{"formula": "PbBi2Te2Se2", "sg": "P2/m", "case": "+3% uniaxial strain along [100]", "xc": "vdW-DF3-opt2", "calculated direct gap Eg,dir [eV]": 0.326}
{"formula": "C₁₆H₁₂Te₂", "sg": "#4", "xc": "r2SCAN+D3(BJ)-ATM", "directionally averaged hole effective mass (harmonic mean) [m_e]": 2.711}
{"formula": "Ti-Ag-Ni compound Ti₃Ag₃Ni₂", "sg": "#166", "xc": "r2SCAN", "atomic volume [Å3/atom]": 15.2}
{"formula": "cadmium zinc mercury sulfide (Cd₄ZnHgS₆)", "sg": "#1", "xc": "PBEsol", "directionally averaged hole effective mass (harmonic mean) [m_e]": 0.245}
{"formula": "uranium thallium selenide (U₂TlSe₆)", "sg": "#71", "measured": "a = 4.039, b = 5.552, c = 21.646 Å (single crystal, 100 K, single-crystal XRD, on the paper's own axes)", "xc": "PBEsol", "lattice parameter a [Å]": 3.904, "lattice constant b [Å]": 5.485, "lattice parameter c [Å]": 21.42, "volumetric mass density [g cm⁻³]": 8.357, "avg. NN distance rNN [Å]": 2.834, "shortest U–neighbor distance in the first coordination shell [Å]": 2.835}
{"formula": "barium strontium mercury silicide (BaSrHgSi)", "sg": "#216", "xc": "sX-LDA", "remark": "doubtful: the gap is so narrow that the bands may be crossed or inverted", "calculated direct gap Eg,dir [eV]": 0.508}
{"formula": "Ni4Ag5Cu", "sg": "P4/mmm", "xc": "PBEsol", "softest optical mode frequency at q = 0 (negative if unstable) [cm^-1]": 49.63}
{"formula": "ZnMg₃S₃Te", "sg": "#6", "xc": "MACE-MPA-0 (machine-learned potential)", "atomic volume [Å3/atom]": 24.8}
{"formula": "Mg₃Hg₂Se₄Te", "sg": "#44", "xc": "PBEsol", "calculated E_gap [eV]": 0.36}
{"formula": "tantalum niobium vanadium nitride (TaNb₂VN₄)", "sg": "#25", "case": "+3% biaxial strain in the (001) plane", "xc": "PET-OMAD-S+D3(BJ) (machine-learned potential)", "atomic volume [Å3/atom]": 10.3}
{"formula": "strontium niobium oxide (Sr₃Nb₂O₈)", "sg": "#166", "xc": "SevenNet-0 (machine-learned potential)", "heat of formation [eV atom⁻¹]": -2.86}
{"formula": "B₃NP₂", "sg": "#156", "xc": "PET-OMat-S (machine-learned potential)", "atomic volume [Å3/atom]": 9.8}
{"formula": "Fe-Co-Ni compound FeCo₂Ni", "sg": "#119", "case": "-1.6% biaxial strain in the (001) plane", "xc": "r2SCAN", "net magnetization [μB/atom]": 1.75}
{"formula": "Al₅InAs₃Sb₃", "sg": "#156", "xc": "r2SCAN", "bulk modulus B0 [GPa]": 61}
{"formula": "gadolinium oxide (Gd₂O₃)", "sg": "#194", "measured": "Gd2O3 (C2/m): Debye temperature = 362 K (polycrystal, from elastic constants, sonic resonance); Gd2O3 (cubic, Ia-3): Poisson's ratio = 0.276 (293 K)", "xc": "PBEsol", "C44 [GPa]": 56.19, "maximum atom-resolved spin moment [μ_B]": 6.872, "ν_VRH": 0.327, "longitudinal wave velocity of the polycrystalline aggregate [km/s]": 5.184, "transverse wave speed cT in a polycrystalline solid [km/s]": 2.628, "θD from the mean sound velocity [K]": 350.6}
{"formula": "zirconium tungsten silicide (ZrW₃Si₂)", "sg": "#42", "xc": "MACE-MPA-0 (machine-learned potential)", "heat of formation [eV atom⁻¹]": -0.32}